Simulation summary

* ordered Sc0.5Ga0.5N (R-3m), V(Sc) (q = 0) center, 28-site supercell, all Δμ = 0 relative to the elemental phases: PBE ΔEf 8.15 eV
* TaNbO5 (Pmm2), Hf substituting for Nb (site 1 of 2), 1 in 4: PBE (remark: doubtful) substitutional energy -0.62 eV
* Ti3CrN4 (C2/m), (010) surface, 4.4 Å film: PBEsol magnetic moment per atom 0.19 μ_B/atom
* thallium bismuth selenide TlBiSe2 (R-3m), (11-20) face, 8.6-Å-thick slab: PBEsol (remark: doubtful: it includes the strain energy of another functional's geometry) γ_surf 0.34 J/m²
* Ru (Fm-3m): r2SCAN density of states within about 0.2 eV of the Fermi energy 0.987 states/eV per atom, mean magnitude of the group velocity on the Fermi surface 7.466 10⁵ m/s
* silver copper oxide AgCu7O4 (P2/m), Cu(i) (q = 0) center, supercell of 24 atoms: PBEsol maximum atomic displacement in the host lattice 1.134 Å
* titanium tin selenide Ti3SnSe8, V(Se) (q = 0) center (next to 3 Ti) in a sheet, supercell of 36 atoms: PBE (remark: doubtful) workfunction 5.08 eV
* HfCoNiSi2 (I-4m2), (100) surface, 3.7 Å film: PBEsol γ_surf 2.37 J/m²
* NiSi2 (Fm-3m), (111) surface, 9.3 Å film: PBEsol ⟨dNN⟩ 2.305 Å, height difference between the highest and lowest nuclei in the film 7.533 Å, closest atom–atom distance 2.293 Å
* rhenium chromium molybdenum oxide Re2CrMoO12, two-dimensional structure: AM05 computed electronic band gap 0.00 eV
* ordered Sn0.25Si0.75 (P2/m), (100) face, H-terminated 5.7 Å slab: HSE06@PBE computed electronic band gap 1.98 eV
* rhombohedral AlLaO3 (R-3c): PBEsol computed electronic band gap 3.94 eV [experiment: band gap = 5.6 eV (single crystal, optical measurement)]